At the PBEsol level, nickel disilicide (Fm$\bar{3}$m) ((111) biaxial strain, ε = +3%) shows a calculated E$_{g}$ of 0.00 eV.
At the PBE level, BaZr$_{3}$ (Fm$\bar{3}$m) (remark: doubtful) shows a N(E) within ~0.2 eV of E$_{F}$ of 1.497 states/eV per atom and a Fermi-surface average of v$_{F}$ of 2.262 10⁵ m/s.
According to MACE-MPA-0 (machine-learned potential), MnTiAsBi (P3m1) has a lowest zone-centre optic mode frequency (negative when imaginary) of 105.2 1/cm.
At the PBE level, PtNiGe$_{2}$ (Pmc2$_{1}$) ((001) biaxial strain, ε = +2.4%) shows a cell parameter a of 3.694 Å, a cell length b of 6.220 Å, a c of 5.458 Å, a ρ of 10.57 g/cm³, a mean NN distance of 2.438 Å and a distance from nickel to the closest atom in its first coordination shell of 2.421 Å.
According to r²SCAN, MnNbAs2 (P-3m1) (-2% biaxial strain in the (0001) plane) has a net spin moment of 0.63 Bohr magnetons per atom.
At the LDA level, WReS$_{4}$ (P$\bar{6}$m2) (1 GPa) shows a net spin moment of 0.00 Bohr magnetons per atom.
At the SevenNet-0 (machine-learned potential) level, ScInN$_{2}$ (P3m1) shows a formation energy from the elements of -0.83 eV per atom.
At the PBE level, VHfSi$_{2}$ (Pmmm) shows a volume of 15.3 Å^3/atom.
According to r²SCAN, NiZnInSb (P3m1) has a N(E) within ~0.2 eV of E$_{F}$ of 0.369 states/eV per atom and a Fermi-surface average of v$_{F}$ of 8.013 10⁵ m/s.
According to PBE, ZrTiSi$_{4}$ (Amm2) (-1% axial strain in the [010] direction) has a maximum first-shell Ti–neighbour separation r$_{max}$ of 2.789 Å and an average transverse strain of 0.288 %.
According to SevenNet-l3i5 (machine-learned potential), Rb$_{3}$TiF$_{7}$ (P4/mbm) ((001) biaxial strain, ε = +0.5%) has a strain energy of 0.088 meV/atom and a direction-averaged in-plane stress σ$_{ip}$ (positive for tension) of 0.149 GPa.
At the LDA level, Hf2S2SeTe (P3m1) shows a N(E) within ~0.2 eV of E$_{F}$ of 0.351 states/eV per atom.
At the GFN1-xTB (tight binding) level, InGa$_{2}$AlAs$_{4}$ (P$\bar{4}$m2) (-3.6% axial strain in the [100] direction) shows a lowest zone-centre optic mode frequency (negative when imaginary) of 25.39 1/cm.
According to PBEsol, Ba2ZrTiO6 (P4/mmm) (-1% uniaxial strain along [001]) has a cell parameter a of 4.104 Å, a c of 8.039 Å, a ρ of 6.251 g/cm³, a mean NN distance of 2.164 Å, a distance from oxygen to the closest atom in its first coordination shell of 1.916 Å and a maximum first-shell O–neighbour separation r$_{max}$ of 2.104 Å.
According to LDA, rock-salt GaN (Fm-3m) has a formation energy from the elements of -0.36 eV per atom. Measurements on GaN (P63mc) find a formation enthalpy of -100 kJ/mol.
According to PBEsol, stannite Cu2HgGeS4 (I-42m) has a ρ of 5.625 g/cm³, a mean NN distance of 2.300 Å, a cell parameter a of 5.463 Å, a c of 10.46 Å and an average nearest-neighbor distance at the 4-coordinate Ge site of 2.261 Å. Experiment gives it a density of 5.5339 g/cm³ (tetragonal, low-temperature modification, X-ray density) and a = 5.49, c = 10.55 Å (stannite, 300 K).